RPBE+D3 predicts that hexagonal Ga₂AlAs₃ [P6₃mc, no. 186] has a direction-averaged hole mass mh (harmonic mean) of 0.129 m₀. DFT (PBE) predicts that rhombohedral GaBO₃ [R-3c, no. 167] (using the AlBO₃ cell parameters) has a calculated smallest valence-to-conduction band gap at the same k-point of 4.919 eV. As measured, Ti3C2Si (P63/mmc) has a volume of 11.96 Å³/atom (diffraction). PET-OMAD-S (machine-learned potential) gives Ti3C2Si [P63/mmc] a V/N of 11.7 Å³/atom. DFT (PBEsol) gives trigonal Fe₃Co₁₀Pt [P3m1, no. 156] a density of states N(E) averaged over approximately EF ± 0.4 eV of 1.177 states/eV per atom, a spin polarization near the Fermi level of -38.56 % and a largest local magnetic moment (spin contribution) of 2.354 Bohr magnetons. PET-OMat-S+D3(BJ) (machine-learned potential) predicts that monoclinic HfS₃ [P2₁/m, no. 11] has a K0 of 43 GPa. DFT (r2SCAN) predicts that tetragonal Bi₂O₃ [P-4b2, no. 117] has a ΔE relative to P21/c of 267.4 meV/atom. DFT (PBE) gives FeCoZnSi [F-43m] (at 3 GPa) a Fermi-level density of states of 1.224 states/eV per atom, an average band velocity magnitude at EF of 2.104 10⁵ m/s, a spin polarization near the Fermi level of -69.89 % and a largest local magnetic moment (spin contribution) of 2.392 Bohr magnetons. DFT (PBEsol) gives rhombohedral CdZnO₂ [R3m, no. 160] (biaxially strained by -0.5% in the (0001) plane) an out-of-plane strain ε⊥ for the (0001) orientation of 0.446 %.